Calculated properties

## tetragonal NbRu8 in I4/mmm
PET-MAD-S 1.6 (machine-learned potential) results
elastic constant C44: 163.6 GPa
Hill-averaged Poisson ratio: 0.307
isotropic aggregate V_P: 5.769 km/s
shear sound speed (polycrystalline): 3.043 km/s
Θ_D (elastic): 419.6 K

## rhombohedral Pt in R-3m
EAM (force field) results
elastic constant C44: 44.32 GPa
Hill-averaged Poisson ratio: 0.397
isotropic aggregate V_P: 4.032 km/s
shear sound speed (polycrystalline): 1.664 km/s
Θ_D (elastic): 226.3 K
experiment: Pt (Fm-3m): longitudinal speed of sound = 3.96 km/s (298 K), transverse speed of sound = 1730 m/s (293 K), Debye temperature = 240 K (compiled low-temperature limit); Pt (fcc, Fm-3m): Poisson's ratio = 0.397 (298 K, annealed)

## MgY in Pm-3m, on the lattice of MgLa
HSE12+SOC results
elastic constant C44: 36.91 GPa
isotropic aggregate V_P: 4.385 km/s
shear sound speed (polycrystalline): 2.776 km/s
Θ_D (elastic): 286.6 K
experiment: unstrained MgY (Pm-3m): C44 = 39 GPa

## trigonal Pt2AgCuAl6 in P3m1
MACE-MPA-0 (machine-learned potential) results
elastic constant C44: 46.13 GPa
Hill-averaged Poisson ratio: 0.318
isotropic aggregate V_P: 4.878 km/s
shear sound speed (polycrystalline): 2.520 km/s
Θ_D (elastic): 331.5 K

## tetragonal ordered InP0.4As0.6 in I-4m2
PBEsol results
elastic constant C44: 37.51 GPa
Hill-averaged Poisson ratio: 0.295
H_V (empirical estimate): 4.266 GPa
isotropic aggregate V_P: 4.290 km/s
shear sound speed (polycrystalline): 2.314 km/s
Θ_D (elastic): 256.0 K

## tetragonal Nb3RuMo4 in P4/mmm
MACE-MPA-0 (machine-learned potential) results
elastic constant C44: 50.85 GPa
Hill-averaged Poisson ratio: 0.385
isotropic aggregate V_P: 6.070 km/s
shear sound speed (polycrystalline): 2.628 km/s
Θ_D (elastic): 348.4 K

## tetragonal CsAuO in I4/mmm
PET-OMAD-S (machine-learned potential) results
elastic constant C44: 5.21 GPa
Hill-averaged Poisson ratio: 0.333
isotropic aggregate V_P: 2.299 km/s
shear sound speed (polycrystalline): 1.149 km/s
Θ_D (elastic): 129.7 K

## rhombohedral Al3B2Sb3As2 in R3m
PET-MAD-S 1.6 (machine-learned potential) results
elastic constant C44: 37.71 GPa
Hill-averaged Poisson ratio: 0.254
H_V (empirical estimate): 6.080 GPa
isotropic aggregate V_P: 5.180 km/s
shear sound speed (polycrystalline): 2.973 km/s
Θ_D (elastic): 348.2 K

## trigonal La9Co2Sn3 in P-3m1
PET-OMat-S (machine-learned potential) results
elastic constant C44: 18.50 GPa
Hill-averaged Poisson ratio: 0.280
isotropic aggregate V_P: 3.149 km/s
shear sound speed (polycrystalline): 1.742 km/s
Θ_D (elastic): 184.3 K

## tetragonal Zr3Ni4Sb2As2 in I-42m
MACE-MPA-0 (machine-learned potential) results
elastic constant C44: 50.22 GPa
Hill-averaged Poisson ratio: 0.304
isotropic aggregate V_P: 5.182 km/s
shear sound speed (polycrystalline): 2.750 km/s
Θ_D (elastic): 343.6 K

## MnZrF6 in R-3
PBEsol results
elastic constant C44: 35.38 GPa
maximum local spin moment: 4.470 μB
isotropic aggregate V_P: 3.606 km/s
shear sound speed (polycrystalline): 2.572 km/s
Θ_D (elastic): 320.8 K

## trigonal SrNi2O6 in P-31m
PET-OMat-S (machine-learned potential) results
elastic constant C44: 51.04 GPa
Hill-averaged Poisson ratio: 0.335
isotropic aggregate V_P: 5.589 km/s
shear sound speed (polycrystalline): 2.788 km/s
Θ_D (elastic): 400.4 K

## Ba2Fe2OSe2F2 in I4/mmm
CHGNet 0.3.0 (machine-learned potential) results
elastic constant C44: 19.83 GPa
Hill-averaged Poisson ratio: 0.348
isotropic aggregate V_P: 3.655 km/s
shear sound speed (polycrystalline): 1.764 km/s
Θ_D (elastic): 217.2 K

## trigonal ScHf2N3 in P-3m1
PET-OMAD-S (machine-learned potential) results
elastic constant C44: 190.0 GPa
Hill-averaged Poisson ratio: 0.210
isotropic aggregate V_P: 6.486 km/s
shear sound speed (polycrystalline): 3.930 km/s
Θ_D (elastic): 576.6 K

## TiPtSi2 in Pmmm
PET-MAD-S 1.6 (machine-learned potential) results
remark: doubtful: it relaxed to a cell whose proportions differ from the given one's by over 8%
elastic constant C44: 57.09 GPa
Hill-averaged Poisson ratio: 0.357
isotropic aggregate V_P: 5.174 km/s
shear sound speed (polycrystalline): 2.440 km/s
Θ_D (elastic): 339.2 K

## rhombohedral ordered InP0.25Sb0.75 in R3m
PET-OMat-S (machine-learned potential) results
elastic constant C44: 15.91 GPa
Hill-averaged Poisson ratio: 0.294
H_V (empirical estimate): 2.883 GPa
isotropic aggregate V_P: 3.536 km/s
shear sound speed (polycrystalline): 1.910 km/s
Θ_D (elastic): 196.1 K

## rhombohedral PdCu2Zn2 in R-3m
PET-OMat-S (machine-learned potential) results
elastic constant C44: 32.03 GPa
Hill-averaged Poisson ratio: 0.385
isotropic aggregate V_P: 4.296 km/s
shear sound speed (polycrystalline): 1.857 km/s
Θ_D (elastic): 262.7 K

## tetragonal TiZrBi in P4/nmm, with the lattice vectors of ScZrBi
PET-OMat-S (machine-learned potential) results
elastic constant C44: 25.11 GPa
Hill-averaged Poisson ratio: 0.326

## tetragonal WPd in P4/nmm
PET-MAD-S 1.6 (machine-learned potential) results
elastic constant C44: 80.35 GPa
Hill-averaged Poisson ratio: 0.365

## trigonal TlNiScF6 in P312
CHGNet 0.3.0 (machine-learned potential) results
elastic constant C44: 8.84 GPa
Hill-averaged Poisson ratio: 0.359
isotropic aggregate V_P: 3.170 km/s
shear sound speed (polycrystalline): 1.486 km/s
Θ_D (elastic): 191.1 K

## tetragonal Ba2Zn7Sn in P-4m2
PET-OMat-S (machine-learned potential) results
elastic constant C44: 21.37 GPa
Hill-averaged Poisson ratio: 0.338
isotropic aggregate V_P: 3.126 km/s
shear sound speed (polycrystalline): 1.545 km/s
Θ_D (elastic): 180.0 K

## tetragonal TaCrAl6 in P4/mmm
PET-OMat-S (machine-learned potential) results
elastic constant C44: 88.42 GPa
Hill-averaged Poisson ratio: 0.219
isotropic aggregate V_P: 6.575 km/s
shear sound speed (polycrystalline): 3.945 km/s
Θ_D (elastic): 524.4 K

## hexagonal YZr8 in P6/mmm
MACE-MPA-0 (machine-learned potential) results
elastic constant C44: 31.81 GPa
Hill-averaged Poisson ratio: 0.301
isotropic aggregate V_P: 4.694 km/s
shear sound speed (polycrystalline): 2.506 km/s
Θ_D (elastic): 289.7 K

## trigonal RbNiO6I in P312, with the lattice vectors of KNiO6I
PET-OMAD-S (machine-learned potential) results
elastic constant C44: 24.28 GPa
Hill-averaged Poisson ratio: 0.300
isotropic aggregate V_P: 5.083 km/s
shear sound speed (polycrystalline): 2.717 km/s
Θ_D (elastic): 369.1 K

## tetragonal Rh8Ge in I4/mmm
PET-MAD-S 1.6 (machine-learned potential) results
elastic constant C44: 133.6 GPa
Hill-averaged Poisson ratio: 0.314
isotropic aggregate V_P: 5.456 km/s
shear sound speed (polycrystalline): 2.844 km/s
Θ_D (elastic): 395.3 K

## PtPd2Al in P4/mmm
PET-OMat-S (machine-learned potential) results
elastic constant C44: 83.91 GPa
Hill-averaged Poisson ratio: 0.363
isotropic aggregate V_P: 4.596 km/s
shear sound speed (polycrystalline): 2.129 km/s
Θ_D (elastic): 290.2 K

## hexagonal Y3Rh2AuIn3 in P-62m
PET-OMAD-S (machine-learned potential) results
elastic constant C44: 47.52 GPa
Hill-averaged Poisson ratio: 0.350
isotropic aggregate V_P: 3.947 km/s
shear sound speed (polycrystalline): 1.895 km/s
Θ_D (elastic): 229.5 K

## rhombohedral Cd3Hg4STe6 in R3m
Stillinger-Weber (force field) results
elastic constant C44: 16.20 GPa
Hill-averaged Poisson ratio: 0.323
isotropic aggregate V_P: 3.120 km/s
shear sound speed (polycrystalline): 1.595 km/s
Θ_D (elastic): 166.9 K

## tetragonal WNi7 in I4/mmm
MACE-MPA-0 (machine-learned potential) results
elastic constant C44: 124.7 GPa
Hill-averaged Poisson ratio: 0.303
isotropic aggregate V_P: 5.580 km/s
shear sound speed (polycrystalline): 2.968 km/s
Θ_D (elastic): 437.8 K

## tetragonal Sc3PtAu2 in P4/mmm
HSE06 results
elastic constant C44: 54.59 GPa
Hill-averaged Poisson ratio: 0.304
isotropic aggregate V_P: 4.308 km/s
shear sound speed (polycrystalline): 2.284 km/s
Θ_D (elastic): 285.3 K

## ScRu2GeSi in I4mm
SevenNet-0 (machine-learned potential) results
elastic constant C44: 17.75 GPa
Hill-averaged Poisson ratio: 0.406
isotropic aggregate V_P: 5.262 km/s
shear sound speed (polycrystalline): 2.095 km/s
Θ_D (elastic): 276.6 K

## tetragonal In2GaBSb4 in I-42m
r2SCAN results
elastic constant C44: 39.13 GPa
Hill-averaged Poisson ratio: 0.260
H_V (empirical estimate): 4.696 GPa
isotropic aggregate V_P: 4.080 km/s
shear sound speed (polycrystalline): 2.325 km/s
Θ_D (elastic): 251.1 K